First-principles data

| Formula | Symmetry | System | Functional | Remark | Result | lab value |
|---|---|---|---|---|---|---|
| NaScW2O8 | P-3m1, No. 164 | - | PBEsol | - | formation energy -2.48 eV per atom | - |
| FeTi2Si2 | Immm, No. 71 | - | PBEsol | without LO-TO splitting | top zone-centre optical mode 504 cm-1 | - |
| C10H8N2O2Se | P-1, No. 2 | - | rVV10 | - | computed smallest direct gap 1.695 eV | - |
| ordered Cd0.6Zn0.4Se0.8Te0.2 | Imm2, No. 44 | - | PBE0-1/3 | - | atomic volume 27.3 A^3/atom | - |
| Hf2Ge | I4/mcm, No. 140 | uniaxial strain ∥ [110]: -1.5% | vdW-DF3-opt1 | - | atomic volume 18.6 A^3/atom | - |
| scheelite-type yttrium vanadate | - | 6 GPa | TPSS | - | computed VBM–CBM gap 3.01 eV | YVO4 (I41/amd) at ambient pressure: band gap 3.7 eV (host lattice of activated phosphor) |
| rocksalt zinc monosulfide | Fm-3m, No. 225 | initialized in the R-3m phase | PBEsol | - | atomic volume 15.8 A^3/atom | ZnS (10-layer polytype, P63mc): volume 19.76 Å³/atom (diffraction) |
| In3GaAs4 | Amm2 | +4.5% biaxial strain in the (001) plane | PBEsol | - | a-axis length 4.426 Å; unit-cell parameter b 10.93 Å; c-axis length 9.790 Å; mass density 5.007 g/cc; mean nearest-neighbour distance 2.597 Å; d_min(As–first shell) 2.536 Å | - |
| C2N2Te3 | Pnma, No. 62 | - | GW (G0W0 from r2SCAN) | - | computed VBM–CBM gap 3.08 eV | - |
| TiWN2 | P3m1, No. 156 | uniaxial strain ∥ [1-100]: +1.6% | LAK | - | DOS within ~0.2 eV of EF 0.568 states/eV per atom | - |
| Ag6AsPTe8 | Pm, No. 6 | - | PET-OMAD-S (machine-learned potential) | - | atomic volume 29.9 A^3/atom | - |
| HfPt2S6 | P-31m, No. 162 | - | r2SCAN+D3(BJ) | - | bulk elastic modulus 39 GPa | - |
| Cd2SnS3 | C2/m | C2/m order | PBEsol | - | isotropic shear modulus μ (Hill approximation) 30.36 GPa; Young's modulus (Voigt–Reuss–Hill average) 80.16 GPa; maximum zone-centre phonon frequency ω_max of the modelled cell 246.8 cm-1; energy relative to the Immm ordering -9.515 meV per atom; isotropic Poisson ratio (VRH) 0.320; polycrystalline longitudinal sound velocity 4.449 km/s | - |
| ordered LaAs0.8Sb0.2 | I4/mmm, No. 139 | (001)-plane biaxial strain: +1.5%, cell clamped out of plane | WC | - | computed VBM–CBM gap 0.00 eV | - |
| ordered Ba0.5Sr0.5FeO3 | P4/mmm, No. 123 | magnetic ordering: UUD | WC | - | maximum spin magnetic moment on a single atom 2.758 μB | - |
| K3SbO4 | P-43n, No. 218 | (001)-plane biaxial strain: -4.5%, cell clamped out of plane | HSE06 | - | computed VBM–CBM gap 4.59 eV | - |
| BaCdBiCl | P4/nmm, No. 129 | - | HSE06 | doubtful | computed VBM–CBM gap 0.24 eV | - |
| Rb2SnH5F | I4mm, No. 107 | uniaxial strain ∥ [100]: +2.25% | PBEsol | - | atomic volume 17.0 A^3/atom | - |
| CaSn3 | Pm-3m | - | PBEsol | - | formation energy -0.45 eV per atom | formation enthalpy -179.9 kJ/mol (powder, 298 K, experimental value quoted from Kubaschewski and Villa) |
| Fe5Zn | P4/mmm, No. 123 | - | BLYP | - | DOS within ~0.2 eV of EF 0.882 states/eV per atom; spin polarization near EF -9.64 %; maximum spin magnetic moment on a single atom 2.368 μB | - |
| MgIn7 | Fm-3m, No. 225 | - | WC | doubtful | DOS within ~0.2 eV of EF 0.337 states/eV per atom | - |
| NiCdF6 | R-3, No. 148 | uniaxial strain ∥ [0001]: +1% | HSE06 | - | effective mass of electrons 2.91 m_e | - |
| rhombohedral USrO4 | - | - | mBEEF | doubtful | effective mass of electrons 3.79 m_e | - |
| ScHOSe | P21/m | - | EV93 | - | effective mass of electrons 1.23 m_e | - |